Relaxed structures from a DFT study of Ag on Nb's site in LiNbO3 (R3c)

They can include metastable forms and reference structures, such as a clean host or a free molecule. Learned potentials proposed many of the starting structures, and made any amorphous part.

A periodic cell (AgLi16Nb15O48, charge -2), relaxed in HSE06 with forces of up to 0.18 eV/Å left:
80
Lattice="-5.1376 -8.8986 0 -10.2753 0 0 -5.1376 -2.9662 -9.2559" pbc="T T T"
Li -20.479 -11.802 -9.189
Nb -17.925 -10.311 -8.608
Nb -12.848 -10.369 -8.535
Nb -15.422 -5.92 -8.529
Nb -10.279 -5.928 -8.523
O -9.295 -10.358 -7.929
O -14.487 -10.58 -7.663
O -17.29 -8.798 -7.694
O -12.226 -8.846 -7.665
O -9.288 -7.252 -7.665
O -14.423 -7.239 -7.656
O -6.779 -6.125 -7.662
O -11.83 -2.771 -7.681
O -11.916 -6.131 -7.646
O -14.751 -4.411 -7.644
O -9.631 -4.416 -7.65
O -6.736 -2.776 -7.614
Li -15.419 -8.885 -6.956
Li -10.293 -8.992 -6.941
Li -7.646 -4.433 -6.869
Li -12.871 -4.341 -6.915
Ag -5.116 -2.946 -6.347
Nb -12.855 -7.4 -6.212
Nb -7.742 -7.421 -6.217
Nb -10.299 -2.967 -6.234
O -8.689 -8.772 -5.353
O -11.308 -4.268 -5.367
O -16.064 -10.335 -5.346
O -10.917 -10.273 -5.337
O -13.857 -8.733 -5.348
O -16.373 -7.637 -5.329
O -11.237 -7.615 -5.337
O -8.482 -5.989 -5.333
O -13.52 -5.91 -5.332
O -6.37 -4.587 -5.256
O -13.715 -3.163 -5.311
O -8.689 -3.174 -5.326
Li -12.864 -1.5 -4.682
Li -7.667 -1.524 -4.691
Li -5.169 -5.958 -4.646
Li -10.328 -5.916 -4.586
Nb -7.611 -4.487 -3.954
Nb -10.289 -8.972 -3.94
Nb -15.424 -8.906 -3.914
Nb -12.924 -4.388 -3.939
O -11.885 -5.725 -3.073
O -9.411 -4.722 -3.057
O -11.932 -9.132 -3.041
O -6.783 -9.115 -3.021
O -14.795 -7.384 -3.041
O -9.662 -7.42 -3.046
O -4.269 -4.643 -3.047
O -12.212 -2.921 -2.997
O -7.082 -2.936 -3.011
O -9.304 -1.324 -3.024
O -4.144 -1.326 -2.994
O -6.757 -5.812 -2.907
Li -10.26 -3.02 -2.353
Li -12.811 -7.376 -2.344
Li -7.752 -7.43 -2.317
Li -5.163 -2.964 -2.316
Nb -10.255 -5.879 -1.683
Nb -5.155 -5.935 -1.59
Nb -7.707 -1.484 -1.612
Nb -2.558 -1.486 -1.584
O -13.465 -8.864 -0.754
O -11.285 -7.233 -0.815
O -13.734 -6.079 -0.833
O -8.341 -8.863 -0.703
O -6.126 -7.252 -0.687
O -8.66 -6.156 -0.712
O -10.897 -4.385 -0.724
O -5.774 -4.408 -0.697
O -8.713 -2.788 -0.704
O -3.566 -2.791 -0.703
O -11.209 -1.665 -0.687
O -6.073 -1.702 -0.711
Li -10.3 -8.859 -0.041
Li -7.725 -4.453 -0.019
Li -12.82 -4.439 -0.029

A periodic cell (AgLi16Nb15O48, charge +2, net moment 2 μB), relaxed in HSE06 with forces of up to 0.26 eV/Å left:
80
Lattice="-5.1376 -8.8986 0 -10.2753 0 0 -5.1376 -2.9662 -9.2559" pbc="T T T"
Nb -17.938 -10.373 -8.569
Nb -12.866 -10.336 -8.563
Nb -10.273 -5.95 -8.561
Nb -15.393 -5.918 -8.538
O -14.482 -10.629 -7.663
O -9.475 -10.508 -7.734
O -17.357 -8.859 -7.658
O -14.404 -7.229 -7.655
O -9.245 -7.212 -7.65
O -11.908 -6.21 -7.682
O -14.695 -4.372 -7.668
O -9.721 -4.397 -7.662
O -6.708 -2.895 -7.673
O -12.224 -8.893 -7.643
O -6.738 -6.099 -7.641
O -11.944 -2.783 -7.591
Li -12.773 -4.553 -7.04
Li -7.831 -4.477 -7.037
Li -15.397 -8.892 -6.932
Li -10.291 -8.842 -6.926
Ag -5.138 -2.879 -6.476
Nb -12.85 -7.401 -6.213
Nb -7.671 -7.404 -6.229
Nb -10.282 -2.955 -6.215
O -16.03 -10.329 -5.352
O -10.979 -10.265 -5.448
O -13.461 -5.845 -5.361
O -8.253 -5.819 -5.369
O -13.85 -8.712 -5.345
O -8.695 -8.663 -5.327
O -16.331 -7.63 -5.34
O -11.218 -7.628 -5.337
O -5.968 -4.259 -5.276
O -11.36 -4.246 -5.345
O -8.657 -3.219 -5.339
O -13.802 -2.917 -5.301
Li -10.253 -5.964 -4.671
Li -7.699 -1.509 -4.681
Li -7.635 -10.226 -4.597
Li -15.338 -5.995 -4.612
Nb -15.388 -8.904 -3.9
Nb -10.261 -8.922 -3.925
Nb -12.8 -4.522 -3.862
Nb -7.795 -4.461 -3.858
O -11.901 -9.151 -3.055
O -4.225 -4.658 -3.087
O -7.074 -2.954 -3.051
O -4.113 -1.34 -3.066
O -6.762 -9.139 -3.039
O -14.776 -7.371 -3.027
O -9.659 -7.399 -3.005
O -11.869 -5.819 -2.963
O -6.732 -5.756 -3.04
O -9.409 -4.677 -2.995
O -12.209 -2.971 -3.025
O -9.26 -1.321 -3.037
Li -7.697 -7.457 -2.365
Li -12.87 -7.484 -2.332
Li -5.137 -2.973 -2.348
Li -10.281 -2.941 -2.306
Nb -10.288 -5.954 -1.564
Nb -5.163 -5.935 -1.603
Nb -7.696 -1.481 -1.605
Nb -2.559 -1.508 -1.599
O -13.464 -8.854 -0.737
O -8.315 -8.895 -0.693
O -11.285 -7.279 -0.66
O -6.174 -7.238 -0.739
O -13.813 -6.156 -0.688
O -8.648 -6.164 -0.679
O -10.903 -4.451 -0.669
O -5.777 -4.413 -0.731
O -8.713 -2.788 -0.717
O -3.576 -2.808 -0.722
O -11.199 -1.732 -0.734
O -6.072 -1.704 -0.723
Li -15.412 -8.895 -0.122
Li -7.701 -4.407 -0.013
Li -2.593 -4.45 -0.006
Li -5.099 -0.055 -0.024

A periodic cell (AgLi16Nb15O48, charge +6, net moment 2 μB), relaxed in DD-RSH-CAM with forces of up to 0.18 eV/Å left:
80
Lattice="-5.1376 -8.8986 0 -10.2753 0 0 -5.1376 -2.9662 -9.2559" pbc="T T T"
Li -12.73 -7.453 -9.202
Nb -17.743 -10.189 -8.955
Nb -15.275 -6.017 -8.656
Nb -10.277 -5.874 -8.598
Nb -12.859 -10.401 -8.542
O -6.58 -2.854 -7.769
O -17.444 -8.92 -7.657
O -9.163 -7.122 -7.7
O -6.698 -6.031 -7.662
O -14.658 -4.497 -7.732
O -9.791 -4.334 -7.68
O -14.455 -10.701 -7.65
O -12.262 -8.929 -7.617
O -14.387 -7.264 -7.634
O -11.807 -6.338 -7.629
O -12.146 -2.676 -7.484
Li -10.588 -8.218 -7.268
Li -7.665 -4.292 -7.003
Li -15.42 -9.02 -6.903
Li -12.78 -4.728 -6.889
Ag -5.021 -3.077 -6.637
Nb -7.508 -7.168 -6.464
O -9.341 -9.601 -6.252
Nb -12.908 -7.515 -6.182
Nb -10.242 -3.02 -6.172
O -10.383 -10.186 -5.706
O -16.041 -10.391 -5.36
O -8.769 -8.821 -5.404
O -16.379 -7.711 -5.4
O -13.778 -3.185 -5.398
O -13.885 -8.784 -5.297
O -11.209 -7.782 -5.311
O -13.408 -5.958 -5.325
O -8.297 -5.948 -5.327
O -6.264 -4.612 -5.276
O -11.342 -4.295 -5.346
O -8.658 -3.25 -5.296
Li -10.264 -5.971 -4.88
Li -15.308 -6.006 -4.62
Li -12.677 -1.634 -4.467
Li -8.043 -1.565 -4.468
Nb -15.487 -8.9 -3.925
Nb -12.791 -4.577 -3.849
Nb -7.696 -4.449 -3.848
Nb -10.386 -8.791 -3.714
O -6.839 -9.189 -3.082
O -14.895 -7.375 -3.068
O -4.21 -4.726 -3.098
O -12.28 -2.97 -3.059
O -7.081 -2.907 -3.09
O -4.224 -1.277 -3.087
O -9.604 -7.366 -2.96
O -9.402 -4.649 -2.997
O -9.294 -1.259 -2.981
O -12.009 -9.076 -2.937
O -11.839 -5.831 -2.929
O -6.8 -5.759 -2.87
Li -13.015 -7.388 -2.655
Li -10.35 -2.847 -2.453
Li -5.091 -2.975 -2.395
Li -7.685 -7.509 -2.297
Nb -10.123 -5.792 -1.654
Nb -5.256 -5.925 -1.639
Nb -2.564 -1.506 -1.62
Nb -7.752 -1.432 -1.547
O -3.652 -2.752 -0.768
O -11.228 -1.802 -0.786
O -8.259 -8.865 -0.732
O -11.119 -7.308 -0.69
O -6.107 -7.232 -0.674
O -13.762 -6.186 -0.742
O -8.624 -6.161 -0.664
O -5.726 -4.425 -0.694
O -8.705 -2.847 -0.728
O -6.144 -1.687 -0.688
O -13.492 -8.87 -0.553
O -10.936 -4.483 -0.628
Li -15.569 -8.988 -0.294
Li -2.689 -4.343 -0.21
Li -4.926 -0.073 -0.059

A periodic cell (AgLi16Nb15O48, charge +5, net moment 3 μB), relaxed in DD-RSH-CAM with forces of up to 0.27 eV/Å left:
80
Lattice="-5.1376 -8.8986 0 -10.2753 0 0 -5.1376 -2.9662 -9.2559" pbc="T T T"
Li -12.72 -7.45 -9.21
Nb -17.644 -10.316 -8.788
Nb -15.28 -5.998 -8.672
Nb -10.255 -5.867 -8.599
Nb -12.866 -10.39 -8.542
O -14.649 -4.441 -7.788
O -6.602 -2.842 -7.751
O -17.398 -8.841 -7.677
O -9.155 -7.128 -7.688
O -9.736 -4.36 -7.681
O -14.459 -10.676 -7.647
O -12.268 -8.919 -7.62
O -14.386 -7.227 -7.633
O -11.799 -6.321 -7.63
O -6.682 -5.977 -7.637
O -11.995 -2.734 -7.594
Li -10.589 -8.218 -7.279
Li -12.707 -4.577 -7.101
Li -15.395 -8.978 -6.882
Li -7.747 -4.24 -6.944
Ag -5.03 -3.066 -6.638
Nb -7.487 -7.15 -6.483
O -9.334 -9.588 -6.255
Nb -12.909 -7.466 -6.177
Nb -10.34 -2.987 -6.215
O -10.381 -10.165 -5.706
O -8.748 -8.822 -5.407
O -16.37 -7.679 -5.386
O -11.394 -4.282 -5.357
O -13.787 -3.172 -5.4
O -16.032 -10.356 -5.326
O -13.879 -8.76 -5.311
O -11.201 -7.753 -5.316
O -8.302 -5.955 -5.318
O -13.442 -5.949 -5.3
O -6.264 -4.572 -5.274
O -8.738 -3.277 -5.329
Li -10.259 -5.937 -4.9
Li -15.352 -5.988 -4.555
Li -12.675 -1.614 -4.467
Li -8.1 -1.616 -4.529
Nb -15.482 -8.884 -3.921
Nb -12.812 -4.584 -3.845
Nb -7.715 -4.482 -3.85
Nb -10.38 -8.776 -3.72
O -6.831 -9.177 -3.071
O -4.215 -4.729 -3.056
O -12.294 -2.968 -3.07
O -7.099 -2.905 -3.134
O -4.221 -1.274 -3.093
O -14.884 -7.369 -3.04
O -9.602 -7.359 -2.953
O -9.432 -4.654 -2.994
O -9.295 -1.262 -3
O -11.993 -9.064 -2.945
O -11.865 -5.828 -2.905
O -6.794 -5.736 -2.871
Li -13.014 -7.408 -2.459
Li -10.365 -2.851 -2.49
Li -5.127 -2.995 -2.384
Li -7.658 -7.477 -2.282
Nb -5.184 -5.954 -1.571
Nb -10.145 -5.796 -1.64
Nb -2.581 -1.508 -1.613
Nb -7.74 -1.443 -1.582
O -3.633 -2.789 -0.768
O -11.228 -1.79 -0.801
O -8.292 -8.885 -0.72
O -11.115 -7.311 -0.677
O -6.157 -7.256 -0.698
O -8.637 -6.146 -0.659
O -5.721 -4.448 -0.667
O -8.705 -2.847 -0.733
O -6.129 -1.721 -0.714
O -13.483 -8.882 -0.639
O -13.81 -6.274 -0.646
O -10.939 -4.466 -0.62
Li -15.533 -8.986 -0.331
Li -2.707 -4.466 -0.166
Li -4.974 -0.083 -0.015

A periodic cell (AgLi16Nb15O48, charge +4, net moment 2 μB), relaxed in DD-RSH-CAM with forces of up to 0.20 eV/Å left:
80
Lattice="-5.1376 -8.8986 0 -10.2753 0 0 -5.1376 -2.9662 -9.2559" pbc="T T T"
Li -12.749 -7.447 -9.219
Nb -17.647 -10.326 -8.783
Nb -15.306 -5.97 -8.634
Nb -10.264 -5.876 -8.586
Nb -12.858 -10.391 -8.532
O -17.373 -8.859 -7.687
O -9.181 -7.132 -7.685
O -14.684 -4.452 -7.742
O -9.722 -4.365 -7.678
O -6.609 -2.812 -7.726
O -14.462 -10.668 -7.648
O -12.287 -8.887 -7.644
O -14.4 -7.228 -7.637
O -11.827 -6.276 -7.642
O -6.712 -6.08 -7.641
O -11.991 -2.749 -7.601
Li -10.555 -8.296 -7.218
Li -12.732 -4.57 -7.076
Li -7.711 -4.291 -6.961
Li -15.391 -8.957 -6.904
Ag -5.028 -3.021 -6.602
O -9.441 -9.539 -6.387
Nb -7.549 -7.225 -6.417
Nb -12.9 -7.443 -6.183
Nb -10.321 -2.982 -6.212
O -10.47 -10.195 -5.712
O -8.719 -8.86 -5.42
O -16.383 -7.685 -5.362
O -11.384 -4.274 -5.353
O -16.023 -10.355 -5.331
O -13.878 -8.738 -5.315
O -11.222 -7.711 -5.332
O -8.314 -5.961 -5.305
O -13.456 -5.915 -5.319
O -6.314 -4.625 -5.318
O -8.729 -3.263 -5.315
O -13.788 -3.133 -5.344
Li -10.271 -5.948 -4.831
Li -15.359 -5.995 -4.579
Li -12.758 -1.513 -4.567
Li -8.032 -1.57 -4.537
Nb -15.466 -8.899 -3.914
Nb -7.711 -4.49 -3.851
Nb -10.314 -8.831 -3.804
Nb -12.806 -4.567 -3.847
O -6.806 -9.167 -3.051
O -4.209 -4.72 -3.055
O -12.268 -2.977 -3.056
O -7.082 -2.934 -3.118
O -4.185 -1.299 -3.054
O -11.942 -9.13 -3.02
O -14.857 -7.379 -3.039
O -9.607 -7.388 -2.998
O -9.427 -4.678 -3.002
O -9.282 -1.279 -3.008
O -11.854 -5.836 -2.932
O -6.784 -5.745 -2.881
Li -12.955 -7.441 -2.504
Li -10.342 -2.871 -2.455
Li -5.118 -2.994 -2.36
Li -7.67 -7.478 -2.283
Nb -5.166 -5.955 -1.575
Nb -10.161 -5.82 -1.64
Nb -7.728 -1.458 -1.593
Nb -2.585 -1.517 -1.621
O -3.618 -2.791 -0.754
O -11.225 -1.794 -0.778
O -13.478 -8.884 -0.664
O -8.278 -8.893 -0.713
O -11.128 -7.33 -0.691
O -6.141 -7.249 -0.692
O -8.634 -6.171 -0.688
O -5.721 -4.45 -0.677
O -8.705 -2.831 -0.733
O -6.114 -1.719 -0.722
O -13.804 -6.266 -0.634
O -10.918 -4.482 -0.642
Li -15.524 -8.99 -0.309
Li -2.677 -4.453 -0.106
Li -4.974 -0.092 -0.032

A periodic cell (AgLi16Nb15O48, charge +3, net moment 1 μB), relaxed in DD-RSH-CAM with forces of up to 0.18 eV/Å left:
80
Lattice="-5.1376 -8.8986 0 -10.2753 0 0 -5.1376 -2.9662 -9.2559" pbc="T T T"
Li -12.77 -7.481 -9.235
Nb -17.644 -10.338 -8.796
Nb -15.299 -5.974 -8.632
Nb -10.286 -5.872 -8.566
Nb -12.835 -10.403 -8.535
O -14.441 -10.657 -7.654
O -17.384 -8.872 -7.697
O -12.276 -8.861 -7.684
O -9.197 -7.145 -7.679
O -6.722 -6.097 -7.654
O -14.691 -4.492 -7.713
O -9.672 -4.371 -7.688
O -6.579 -2.762 -7.696
O -14.41 -7.255 -7.649
O -11.835 -6.238 -7.623
O -11.889 -2.746 -7.649
Li -10.544 -8.336 -7.205
Li -7.668 -4.273 -6.976
Li -15.393 -8.979 -6.913
Li -12.799 -4.428 -6.902
Ag -4.98 -3.074 -6.512
O -9.427 -9.565 -6.352
Nb -7.564 -7.225 -6.419
Nb -12.903 -7.465 -6.196
Nb -10.288 -3.003 -6.211
O -10.415 -10.235 -5.629
O -8.699 -8.859 -5.406
O -16.389 -7.701 -5.372
O -11.275 -4.306 -5.355
O -13.7 -3.307 -5.39
O -16.018 -10.378 -5.327
O -13.88 -8.761 -5.326
O -11.223 -7.744 -5.347
O -13.466 -5.984 -5.291
O -8.32 -5.972 -5.3
O -6.323 -4.679 -5.337
O -8.662 -3.241 -5.331
Li -10.319 -5.95 -4.777
Li -15.371 -6.029 -4.579
Li -12.821 -1.624 -4.64
Li -8.024 -1.556 -4.536
Nb -15.488 -8.911 -3.918
Nb -12.899 -4.455 -3.938
Nb -7.7 -4.463 -3.859
Nb -10.323 -8.834 -3.802
O -14.867 -7.383 -3.055
O -12.279 -2.931 -3.062
O -7.063 -2.916 -3.114
O -6.811 -9.15 -3.039
O -11.958 -9.109 -3.006
O -9.616 -7.37 -3.035
O -11.845 -5.752 -3.009
O -4.218 -4.731 -3.016
O -9.4 -4.641 -3.009
O -9.285 -1.281 -3.002
O -4.203 -1.275 -3.007
O -6.781 -5.729 -2.885
Li -12.936 -7.344 -2.597
Li -10.358 -2.87 -2.459
Li -7.696 -7.449 -2.265
Li -5.116 -2.981 -2.346
Nb -10.199 -5.79 -1.691
Nb -5.171 -5.946 -1.578
Nb -2.586 -1.515 -1.615
Nb -7.741 -1.445 -1.583
O -3.619 -2.788 -0.752
O -11.226 -1.778 -0.761
O -8.28 -8.886 -0.705
O -11.157 -7.315 -0.739
O -6.151 -7.255 -0.712
O -8.674 -6.173 -0.722
O -10.937 -4.464 -0.664
O -5.729 -4.449 -0.665
O -8.708 -2.833 -0.74
O -6.123 -1.715 -0.718
O -13.5 -8.897 -0.621
O -13.814 -6.268 -0.643
Li -10.408 -0.084 -0.241
Li -2.683 -4.452 -0.125
Li -4.977 -0.069 -0.009

A periodic cell (AgLi16Nb15O48), relaxed in DD-RSH-CAM with forces of up to 0.14 eV/Å left:
80
Lattice="-5.1376 -8.8986 0 -10.2753 0 0 -5.1376 -2.9662 -9.2559" pbc="T T T"
Nb -17.969 -10.369 -8.55
Nb -12.855 -10.363 -8.551
Nb -15.41 -5.928 -8.548
Nb -10.275 -5.922 -8.534
O -14.477 -10.612 -7.674
O -9.352 -10.575 -7.674
O -17.369 -8.854 -7.666
O -12.242 -8.87 -7.668
O -14.4 -7.22 -7.672
O -9.269 -7.211 -7.654
O -11.896 -6.164 -7.657
O -6.748 -6.166 -7.678
O -14.767 -4.417 -7.65
O -9.67 -4.409 -7.652
O -11.847 -2.755 -7.668
O -6.72 -2.797 -7.664
Li -15.41 -8.891 -6.954
Li -10.296 -8.938 -6.928
Li -12.868 -4.398 -6.919
Li -7.649 -4.444 -6.926
Ag -5.142 -2.955 -6.379
Nb -12.851 -7.404 -6.228
Nb -7.708 -7.407 -6.229
Nb -10.276 -2.954 -6.227
O -16.028 -10.333 -5.357
O -10.938 -10.324 -5.387
O -13.865 -8.698 -5.358
O -11.235 -7.666 -5.353
O -8.293 -5.877 -5.364
O -6.141 -4.29 -5.382
O -11.312 -4.232 -5.363
O -13.77 -3.151 -5.369
O -8.709 -8.692 -5.339
O -16.364 -7.639 -5.348
O -13.462 -5.9 -5.338
O -8.672 -3.179 -5.327
Li -12.835 -10.385 -4.689
Li -7.727 -10.37 -4.694
Li -15.406 -5.901 -4.691
Li -10.278 -5.919 -4.642
Nb -15.413 -8.887 -3.911
Nb -10.266 -8.926 -3.925
Nb -12.882 -4.424 -3.927
Nb -7.681 -4.413 -3.924
O -11.901 -9.139 -3.05
O -6.762 -9.125 -3.036
O -14.801 -7.375 -3.031
O -9.681 -7.393 -3.041
O -11.846 -5.711 -3.043
O -6.693 -5.726 -3.047
O -9.312 -4.688 -3.045
O -4.199 -4.672 -3.024
O -12.239 -2.921 -3.043
O -7.09 -2.922 -3.02
O -9.271 -1.283 -3.033
O -4.133 -1.291 -3.021
Li -12.838 -7.4 -2.363
Li -7.715 -7.409 -2.359
Li -10.267 -2.962 -2.358
Li -5.137 -2.958 -2.333
Nb -10.284 -5.919 -1.628
Nb -5.155 -5.924 -1.598
Nb -7.707 -1.457 -1.598
Nb -2.561 -1.484 -1.597
O -8.318 -8.873 -0.716
O -13.464 -8.847 -0.724
O -11.309 -7.202 -0.734
O -6.166 -7.217 -0.727
O -8.673 -6.175 -0.719
O -13.818 -6.149 -0.705
O -10.874 -4.406 -0.729
O -5.761 -4.406 -0.722
O -8.715 -2.757 -0.721
O -3.581 -2.769 -0.721
O -11.221 -1.708 -0.715
O -6.093 -1.698 -0.711
Li -10.265 -8.888 -0.034
Li -5.144 -8.875 -0.014
Li -7.716 -4.423 -0.032
Li -2.575 -4.442 -0.025

A periodic cell (AgLi16Nb15O48, charge -2, net moment 2 μB), relaxed in DD-RSH-CAM with forces of up to 0.17 eV/Å left:
80
Lattice="-5.1376 -8.8986 0 -10.2753 0 0 -5.1376 -2.9662 -9.2559" pbc="T T T"
Li -5.157 -2.947 -9.175
Nb -17.958 -10.361 -8.564
Nb -12.873 -10.368 -8.566
Nb -15.399 -5.96 -8.564
Nb -10.273 -5.931 -8.534
O -9.307 -10.509 -7.754
O -6.791 -2.803 -7.758
O -14.499 -10.599 -7.685
O -12.236 -8.863 -7.677
O -17.335 -8.846 -7.678
O -14.401 -7.263 -7.679
O -9.278 -7.23 -7.66
O -11.896 -6.154 -7.663
O -6.757 -6.177 -7.681
O -14.72 -4.493 -7.739
O -9.648 -4.42 -7.661
O -11.832 -2.769 -7.671
Li -15.413 -8.904 -6.978
Li -10.313 -8.979 -6.924
Li -12.893 -4.376 -6.916
Li -7.602 -4.441 -6.933
Ag -5.137 -2.962 -6.321
Nb -12.843 -7.404 -6.232
Nb -7.716 -7.416 -6.23
Nb -10.267 -2.973 -6.23
O -16.026 -10.344 -5.354
O -13.856 -8.708 -5.352
O -11.237 -7.602 -5.352
O -8.352 -5.93 -5.356
O -11.24 -4.272 -5.358
O -10.964 -10.184 -5.307
O -8.688 -8.721 -5.348
O -16.361 -7.644 -5.342
O -13.482 -5.913 -5.35
O -6.253 -4.4 -5.309
O -13.617 -3.21 -5.297
O -8.659 -3.162 -5.34
Li -17.986 -10.386 -4.697
Li -12.824 -10.378 -4.687
Li -15.419 -5.907 -4.688
Li -10.28 -5.929 -4.606
Nb -10.304 -8.973 -3.941
Nb -15.41 -8.896 -3.923
Nb -12.888 -4.378 -3.944
Nb -7.625 -4.437 -3.943
O -9.673 -7.384 -3.071
O -11.826 -5.734 -3.073
O -9.324 -4.698 -3.074
O -11.913 -9.116 -2.994
O -6.757 -9.132 -3.043
O -14.793 -7.387 -3.035
O -6.704 -5.758 -2.993
O -4.205 -4.67 -3.032
O -12.2 -2.934 -2.986
O -7.072 -2.926 -3.023
O -9.273 -1.292 -3.037
O -4.136 -1.316 -3.026
Li -12.807 -7.373 -2.358
Li -10.246 -3.014 -2.365
Li -7.761 -7.404 -2.343
Li -5.137 -2.972 -2.326
Nb -10.28 -5.929 -1.701
Nb -5.144 -5.936 -1.603
Nb -7.709 -1.469 -1.602
Nb -2.557 -1.487 -1.603
O -8.346 -8.863 -0.761
O -11.298 -7.214 -0.773
O -8.659 -6.182 -0.769
O -13.779 -6.136 -0.753
O -10.872 -4.416 -0.768
O -8.708 -2.799 -0.761
O -13.468 -8.874 -0.716
O -6.135 -7.227 -0.723
O -5.751 -4.413 -0.718
O -3.579 -2.774 -0.716
O -11.231 -1.698 -0.709
O -6.09 -1.709 -0.707
Li -10.288 -8.865 -0.055
Li -7.723 -4.476 -0.06
Li -12.807 -4.447 -0.041

A periodic cell (AgLi16Nb15O48, charge -3, net moment 1 μB), relaxed in DD-RSH-CAM with forces of up to 0.13 eV/Å left:
80
Lattice="-5.1376 -8.8986 0 -10.2753 0 0 -5.1376 -2.9662 -9.2559" pbc="T T T"
Li -10.241 -11.821 -9.133
Nb -17.936 -10.326 -8.587
Nb -12.875 -10.371 -8.544
Nb -15.413 -5.944 -8.542
Nb -10.282 -5.929 -8.523
O -9.297 -10.393 -7.896
O -14.507 -10.586 -7.67
O -17.314 -8.816 -7.684
O -12.249 -8.847 -7.662
O -14.417 -7.253 -7.662
O -9.286 -7.234 -7.658
O -6.773 -6.157 -7.66
O -14.721 -4.471 -7.74
O -9.652 -4.419 -7.652
O -11.829 -2.762 -7.663
O -6.803 -2.79 -7.724
O -11.906 -6.146 -7.649
Li -15.422 -8.89 -6.968
Li -10.316 -9.015 -6.924
Li -7.609 -4.43 -6.895
Li -12.898 -4.339 -6.906
Ag -5.122 -2.953 -6.3
Nb -12.851 -7.395 -6.214
Nb -7.742 -7.419 -6.214
Nb -10.284 -2.975 -6.223
O -8.689 -8.752 -5.351
O -11.24 -4.278 -5.35
O -16.037 -10.345 -5.335
O -10.965 -10.157 -5.291
O -13.864 -8.705 -5.336
O -16.382 -7.649 -5.323
O -11.255 -7.572 -5.328
O -8.453 -5.987 -5.33
O -13.51 -5.908 -5.34
O -6.362 -4.566 -5.261
O -13.591 -3.198 -5.27
O -8.669 -3.167 -5.338
Li -12.811 -10.391 -4.681
Li -5.165 -5.945 -4.66
Li -12.854 -1.501 -4.675
Li -10.31 -5.925 -4.569
Nb -7.608 -4.465 -3.951
Nb -10.321 -8.993 -3.948
Nb -15.423 -8.902 -3.918
Nb -12.923 -4.358 -3.945
O -9.678 -7.391 -3.063
O -11.849 -5.727 -3.076
O -9.378 -4.708 -3.066
O -11.923 -9.114 -2.978
O -6.77 -9.129 -3.027
O -14.814 -7.384 -3.037
O -4.249 -4.656 -3.037
O -12.21 -2.933 -2.951
O -7.077 -2.922 -3.023
O -9.291 -1.297 -3.024
O -4.142 -1.32 -3.005
O -6.747 -5.779 -2.91
Li -12.801 -7.355 -2.339
Li -7.781 -7.413 -2.328
Li -10.257 -3.032 -2.344
Li -5.156 -2.963 -2.32
Nb -10.271 -5.905 -1.726
Nb -5.155 -5.933 -1.59
Nb -7.715 -1.482 -1.601
Nb -2.566 -1.484 -1.586
O -11.304 -7.217 -0.796
O -13.749 -6.103 -0.816
O -13.463 -8.881 -0.724
O -8.355 -8.854 -0.745
O -6.131 -7.225 -0.694
O -8.671 -6.174 -0.747
O -10.881 -4.4 -0.75
O -5.756 -4.411 -0.695
O -8.716 -2.804 -0.747
O -3.583 -2.771 -0.697
O -11.239 -1.686 -0.69
O -6.092 -1.717 -0.702
Li -10.308 -8.851 -0.048
Li -7.737 -4.48 -0.031
Li -12.802 -4.44 -0.038

A periodic cell (AgLi16Nb15O48, charge -4), relaxed in DD-RSH-CAM with forces of up to 0.10 eV/Å left:
80
Lattice="-5.1376 -8.8986 0 -10.2753 0 0 -5.1376 -2.9662 -9.2559" pbc="T T T"
Li -5.143 -2.97 -9.003
Nb -12.889 -10.366 -8.567
Nb -17.951 -10.348 -8.569
Nb -15.402 -5.98 -8.569
Nb -10.274 -5.931 -8.525
O -14.668 -4.531 -7.853
O -6.865 -2.827 -7.851
O -9.294 -10.434 -7.849
O -14.515 -10.58 -7.675
O -17.316 -8.837 -7.675
O -12.235 -8.842 -7.658
O -14.411 -7.282 -7.669
O -9.288 -7.241 -7.659
O -6.777 -6.178 -7.661
O -11.904 -6.14 -7.662
O -9.636 -4.421 -7.661
O -11.814 -2.778 -7.658
Li -15.413 -8.903 -6.978
Li -10.331 -9.063 -6.912
Li -7.537 -4.42 -6.918
Li -12.953 -4.322 -6.918
Nb -12.827 -7.387 -6.218
Nb -7.741 -7.412 -6.219
Nb -10.264 -2.995 -6.218
Ag -5.135 -2.972 -6.143
O -8.693 -8.751 -5.356
O -13.51 -5.896 -5.356
O -8.63 -3.151 -5.351
O -16.008 -10.353 -5.329
O -11.08 -9.991 -5.263
O -13.858 -8.689 -5.33
O -16.38 -7.657 -5.322
O -11.247 -7.488 -5.317
O -8.447 -5.993 -5.327
O -6.363 -4.602 -5.266
O -11.137 -4.32 -5.326
O -13.381 -3.206 -5.264
Li -17.969 -10.383 -4.664
Li -12.848 -10.368 -4.669
Li -15.424 -5.937 -4.66
Li -10.273 -5.934 -4.546
Nb -10.335 -8.988 -3.952
Nb -7.601 -4.451 -3.953
Nb -12.891 -4.352 -3.951
Nb -15.413 -8.896 -3.924
O -9.655 -7.357 -3.067
O -11.815 -5.753 -3.066
O -9.349 -4.69 -3.069
O -6.76 -9.135 -3.042
O -14.802 -7.379 -3.04
O -4.238 -4.649 -3.049
O -7.043 -2.905 -3.043
O -9.266 -1.287 -3.037
O -4.135 -1.348 -3.045
O -11.904 -9.078 -2.911
O -6.736 -5.767 -2.911
O -12.185 -2.951 -2.91
Li -7.795 -7.399 -2.322
Li -12.789 -7.346 -2.32
Li -10.243 -3.053 -2.322
Li -5.136 -2.968 -2.333
Nb -10.277 -5.934 -1.747
Nb -5.146 -5.932 -1.598
Nb -7.707 -1.477 -1.598
Nb -2.568 -1.484 -1.597
O -8.387 -8.846 -0.802
O -11.29 -7.217 -0.773
O -8.656 -6.169 -0.769
O -13.747 -6.115 -0.798
O -10.876 -4.411 -0.773
O -8.699 -2.836 -0.8
O -13.461 -8.894 -0.703
O -6.119 -7.213 -0.708
O -5.745 -4.409 -0.699
O -3.588 -2.771 -0.699
O -11.252 -1.691 -0.7
O -6.089 -1.72 -0.692
Li -10.308 -8.845 -0.041
Li -7.732 -4.5 -0.044
Li -12.782 -4.449 -0.043
